compound & space group & case & method & calculated Eg [eV] & expt. \\
\hline
TaTi3C4 & Cmmm & - & SCAN+rVV10 & 0.00 & - \\
W4Zn3CaO16 & P2 & - & DFT-HSE06 & 4.60 & - \\
Sn3P4 & P-43m & - & ωB97X & 5.58 & - \\
SnSi2 & I41/amd & under biaxial strain of -2.25% in the (001) plane, other dimensions fixed & MN15-L & 0.38 & - \\
Nb7Ta2 & C2/m & +1% (100) biaxial strain & DFT-HSE06 & 0.00 & - \\
PbIn2GeTe2 & Cm & - & DFT-PBEsol & 0.00 & - \\
ZrSiO4 (zirconium orthosilicate) & P63mc & - & DFT-HSE06 & 6.40 & ZrSiO4 (body-centred tetragonal, I41/amd): band gap 6.5 eV (approximate) \\
2H-CuAlO2 & P63/mmc & -1.2% biaxial strain in the (11-20) plane & DFT-HSE06 & 3.68 & - \\
RbCs2Br3F6 & C2/m & - & DFT-r2SCAN & 3.60 & - \\
AlMoB4 & P6/mmm & - & DFT-r2SCAN & 0.00 & - \\
Pb2SSe & I41/amd & - & DSH & 0.57 & PbS0.5Se0.5 (alloy, Fm-3m): band gap 0.33 eV (300 K) \\
NbTaAs4 & Cm & uniaxial strain ∥ [001]: -1.5% & DFT-HSE06 & 0.00 & - \\